Simulation summary

crystal & space group & system & theory & remark & result & measured \\
\hline
TaNbC2 & Imm2 & on the lattice of TaNbN2 & PBEsol & - & theoretical band gap 0.00 eV & - \\
ThPdSn & F$\bar{4}$3m & - & PBEsol & - & Poisson's ratio (Hill average) 0.321; longitudinal speed of sound in a polycrystal 4.097 km/s; transverse speed of sound in a polycrystal 2.105 km/s; elastic Debye temperature 239.4 K & ThPdSn (P63mc): Debye temperature 200 K (calorimetric, T^3 term of the relaxation heat capacity below 10 K) \\
CuIn$_2$Se$_3$Br & P1 & - & LDA & - & theoretical smallest direct gap 0.520 eV & - \\
GaAl$_3$As$_3$Sb & Ima2 & - & PBE+D3(BJ) & - & volume 24.4 Å³ per atom & - \\
Ca$_2$ZrSnO$_6$ & I4/m & - & SevenNet-0 (machine-learned potential) & without LO-TO splitting & highest zone-center phonon 774 cm⁻¹ & - \\
Sc$_3$AlN$_4$ & Pm & lattice fixed to that of In$_3$AlN$_4$ & optB86b-vdW & doubtful & electron effective mass 1.35 electron masses & - \\
CsMgF3 & Pm-3m & -3% uniaxial strain along [111] & HSEsol & - & theoretical band gap 8.91 eV & - \\
ThCr2Si2-type KNi2Se2 & I4/mmm & at 4.5 GPa & r2SCAN & - & density of states within about 0.2 eV of the Fermi level 0.980 states/eV per atom & - \\